Calculated properties

When the IGZO (11$\bar{2}$0) surface (space group R3m, No. 160) (slab thickness = 6.7 Å) is calculated with PBE0+D4, the theoretical lowest direct bandgap is 3.852 eV. In experiments on bulk InGaZnO4 (R-3m), the band gap is 3.27 eV (powder, optical gap).
We ran LDA on InAl$_{3}$O$_{6}$ (space group R3, No. 146) and found that its mean high-frequency relative permittivity is 3.638, its isotropically averaged refractive index n(λ → ∞) is 1.907 and its double refraction (n$_{e}$ − n$_{o}$) is -0.028.
We ran r²SCAN on niobium and found that its average DOS within approximately ±0.4 eV of the Fermi level is 1.338 states/eV per atom, its Drude ħω_p (rms average over x, y and z) is 9.166 eV and its (ρλ)_avg over directions is 4.003 10⁻¹⁶ Ω m². Experiment gives Nb (Im-3m) a plasma energy of 7.21 eV (from infrared Drude fit, optical) and a product of resistivity and mean free path of 3.7 10⁻¹⁶ Ω m² (the empirical constant of Goodman and Kuhn).
When RhCo$_{2}$Ir$_{3}$HfAs$_{4}$ (space group Amm2, No. 38) is calculated with r²SCAN (remark: doubtful: it includes the strain energy of another functional's geometry), the enthalpy of mixing ΔH$_{mix}$ from the Amm2 end members HfIr$_{3}$Rh$_{3}$As$_{4}$ and HfIr$_{3}$Co$_{3}$As$_{4}$ is 15.89 meV per atom.
When Al$_{2}$Ga$_{2}$GeO$_{8}$ (space group C2/m, No. 12) is calculated with GGA-PBEsol, the lattice parameter along the a axis is 11.93 Å, the b-axis length is 2.955 Å and the lattice parameter c is 9.296 Å.
We ran GGA-PBEsol on gadolinium antimonide (space group Fm$\bar{3}$m, No. 225) and found that its lattice parameter along the a axis is 6.171 Å. Experimentally, it has a = 6.219 Å (rocksalt).
We ran PBE0 on a neutral In vacancy defect in In$_{4}$P$_{3}$Sb (space group P$\bar{4}$3m, No. 215) (cell size N$_{atoms}$ = 32) and found that its cell spin magnetic moment is 1 Bohr magnetons and its maximum local spin moment is 0.060 Bohr magnetons.
When Tl3AsSe3 (space group R3m) is calculated with HSE, the theoretical bandgap is 1.49 eV. Experiment gives it a band gap of 1.3 eV.
We ran r²SCAN on ZrSi$_{2}$O$_{6}$ (space group C222, No. 21) (remark: doubtful) and found that its hole conductivity effective mass (directional harmonic mean) is 1.931 m0.
We ran PBE+D3(BJ) on In$_{2}$Bi$_{2}$As$_{3}$Br$_{3}$ (space group Cm, No. 8) and found that its lattice parameter along the a axis is 19.63 Å, its b-axis length is 4.187 Å, its lattice parameter c is 7.042 Å, its density is 6.386 g/cc, its mean nearest-neighbor separation is 2.748 Å and its cell angle beta (conventional cell) is 91.97 °.
We ran GGA-PBE on Mg$_{3}$Sb$_{2}$P$_{4}$ (space group P$\bar{4}$3m, No. 215) and found that its average DOS within approximately ±0.4 eV of the Fermi level is 0.240 states/eV per atom.
We ran GGA-PBE on the (110) surface of TiSnS4 (space group Imma) (5.1 Å film) and found that its mean nearest-neighbor separation is 2.366 Å, its geometric slab thickness excluding atomic radii is 3.386 Å and its minimum atomic pair distance r$_{min}$ is 2.269 Å.
When a neutral Ge vacancy defect (8-fold site) in α-molybdenum digermanide (24-atom supercell, Mo-rich conditions) is calculated with MACE-MPA-0 (machine-learned potential), the ΔE$_{f}$ is 1.17 eV.
When ZrHfGeSi$_{3}$ (space group C2, No. 5) is calculated with GGA-PBEsol, the cell volume per atom is 16.4 A^3/atom.
When a neutral Rb vacancy in RbAlSiO4 (space group P63) (42-atom cell, from the pure elements) is calculated with GGA-PBEsol (remark: doubtful: it includes the strain energy of another functional's geometry), the ΔE$_{f}$ is 4.86 eV.
When Si$_{4}$GeC$_{3}$ (space group P$\bar{4}$3m, No. 215) is calculated with GGA-PBE, the density is 3.544 g/cc, the mean nearest-neighbor separation is 2.009 Å, the lattice parameter along the a axis is 4.696 Å, the avg. distance from Ge to its 4 NNs is 2.225 Å and the avg. distance from C to its 4 NNs is 1.978 Å.
We ran LDA on the AlInSb$_{2}$ (11$\bar{2}$0) surface (space group P3m1, No. 156) (slab thickness = 4.5 Å) and found that its VBM depth below vacuum is 5.38 eV.
We ran GGA-PBEsol on a neutral native Sc interstitial in ScYLa$_{2}$O$_{6}$ (space group Amm2, No. 38) (cell size N$_{atoms}$ = 30) and found that its largest displacement magnitude among host-lattice atoms is 0.222 Å.
When a Hg-on-In substitution (site 2 of 3) in Al$_{2}$In$_{3}$P$_{4}$As (space group Cm, No. 8) (site fraction 1/9) is calculated with GGA-PBE (remark: doubtful: it includes the strain energy of another functional's geometry), the substitutional energy is 1.45 eV.
When tetragonal scheelite BiVO4 (space group I41/a) is calculated with r²SCAN, the ΔH$_{f}$ is -2.15 eV per atom.
We ran SevenNet-0 (machine-learned potential) on an Al-on-Ge substitution (site 3 of 4) in Ge$_{4}$Si$_{3}$C$_{3}$ (space group Cm, No. 8) (site fraction 1/12) (remark: doubtful: it relaxed to a cell whose proportions differ from the given one's by over 8%) and found that its substitutional energy is -2.26 eV.
When the InAl$_{5}$P$_{3}$As$_{3}$ (010) surface (space group Cm, No. 8) (slab thickness = 12.0 Å) is calculated with GGA-PBEsol, the theoretical bandgap is 0.99 eV.
When Ga$_{2}$In$_{2}$AlSb$_{5}$ (space group P1, No. 1) is calculated with PBE+D3(BJ) (remark: doubtful: the gap is so narrow that the bands may be inverted), the electron effective mass m* is 0.02 m0.
We ran PET-OMAD-S (machine-learned potential) on neutral antisite As on the Sb sublattice (site 1 of 2) in Ga$_{2}$AsSb (space group R3m, No. 160) (supercell size: 32 atoms, reference: pure elements) and found that its ΔE$_{f}$ is -0.40 eV.
When ZrHfBa$_{2}$S$_{6}$ (space group P2$_{1}$/c, No. 14) is calculated with r²SCAN, the cell volume per atom is 24.8 A^3/atom.
When titanium aluminide (space group P$\bar{6}$m2, No. 187) is calculated with r²SCAN, the lattice parameter along the a axis is 2.870 Å and the lattice parameter c is 4.627 Å.
We ran GGA-PBEsol on the YLu$_{2}$N$_{3}$ (010) surface (space group Immm, No. 71) (slab thickness = 9.6 Å) and found that its E$_{vac}$ − E$_{F}$ is 2.94 eV.
We ran LDA on a Co-on-vanadium substitution (site 1 of 2) in WVN$_{2}$ (space group P$\bar{6}$m2, No. 187) (16.7% Co-doped) and found that its average DOS within approximately ±0.4 eV of the Fermi level is 0.440 states/eV per atom, its degree of spin polarisation around E$_{F}$ is -5.54 %, its cell spin magnetic moment is 0.928 Bohr magnetons and its maximum local spin moment is 0.848 Bohr magnetons.
We ran MACE-MPA-0 (machine-learned potential) on PdNi (space group P-3m1) (remark: without LO-TO splitting) and found that its highest Γ-point phonon frequency is 262 cm⁻¹.
We ran PET-OMAD-S (machine-learned potential) on the θ-CuAl$_{2}$ (101) surface (slab thickness = 9.5 Å) and found that its E$_{surf}$ is 1.23 J m⁻².
When neutral antisite Zn on the Al sublattice in AlInZnO$_{4}$ (space group Imma, No. 74) (cell size N$_{atoms}$ = 28) is calculated with GGA-PBEsol (remark: doubtful: the moment doesn't fit the electron count, so bands are partly filled on this k-mesh), the cell spin magnetic moment is 0.835 Bohr magnetons and the maximum local spin moment is 0.080 Bohr magnetons.
We ran LDA on a sheet of HfSSe (space group P3m1) (1 layer) and found that its theoretical lowest direct bandgap is 1.661 eV.